Hf₃Ba₃As₅P [Cm] | hybrid DFT (HSE06) | mean density of states in a window of roughly ±0.4 eV centred on EF 0.104 states/eV per atom | excess enthalpy over a mechanical mixture of R3̄m BaHfAs₂ and R3̄m BaHfP₂ 1.611 meV atom⁻¹
Al₈Fe₄Lu [I4/mmm] | r2SCAN+rVV10 | mean density of states in a window of roughly ±0.4 eV centred on EF 0.461 states/eV per atom | spin polarisation in the vicinity of the Fermi level -39.58 % | maximum local spin moment 1.949 Bohr magnetons; vs experimental value: ordered moment = 1.3 μB (for Fe)
TcUC₂ [Pnma] | WC | mean density of states in a window of roughly ±0.4 eV centred on EF 1.233 states/eV per atom
MoTaN [P4/nmm], Re_Ta defect, substituted fraction x = 1/8 | HISS | mean density of states in a window of roughly ±0.4 eV centred on EF 0.246 states/eV per atom
Ca2Zn11CuGe4 [I4/mmm] | DFT-PBEsol | mean density of states in a window of roughly ±0.4 eV centred on EF 0.230 states/eV per atom | ω_max(Γ) of the simulation cell 251.0 cm^-1 | excess enthalpy over a mechanical mixture of P4/mmm CaCu₆Ge₂ and P4/mmm CaZn₆Ge₂ -17.26 meV atom⁻¹
MnFeAl2 [Fm-3m] | DFT (r2SCAN) | mean density of states in a window of roughly ±0.4 eV centred on EF 0.707 states/eV per atom | spin polarisation in the vicinity of the Fermi level -47.74 % | maximum local spin moment 3.322 Bohr magnetons
PdPtTe₃Se, V_Te (q = 0) defect (site 1 of 3) in a sheet, 24-atom supercell | hybrid DFT (HSE06) | mean density of states in a window of roughly ±0.4 eV centred on EF 0.321 states/eV per atom
Ni₂MgO₄ [Cmcm] | r2SCAN+rVV10 | mean density of states in a window of roughly ±0.4 eV centred on EF 0.217 states/eV per atom | spin polarisation in the vicinity of the Fermi level 97.97 % | maximum local spin moment 0.947 Bohr magnetons
CuAl2-type dichromium boride | MN12-SX | mean density of states in a window of roughly ±0.4 eV centred on EF 0.381 states/eV per atom
InCuNi₄ [F4̄3m], Zn_Ni defect, substituted fraction x = 1/16 | DFT (r2SCAN) (remark: not the ground state; doubtful) | mean density of states in a window of roughly ±0.4 eV centred on EF 0.938 states/eV per atom
PdScP [P31m], Sc_Pd (q = 0) defect, 27-atom supercell | DFT-PBEsol | mean density of states in a window of roughly ±0.4 eV centred on EF 0.399 states/eV per atom
Mo₁₄WNb [P4/mmm], V_Mo (q = 0) defect (site 4 of 5), 32-atom supercell | DFT (r2SCAN) | mean density of states in a window of roughly ±0.4 eV centred on EF 0.576 states/eV per atom